Simulation summary

## BiNbO₄ (I4₁/a)
HSE06 results
V/N: 13 Å^3/atom
experimental value: BiNbO4 (P-1): volume = 13.55 Å³/atom (diffraction)

## RhBiS (P2₁3)
r2SCAN results
V/N: 20 Å^3/atom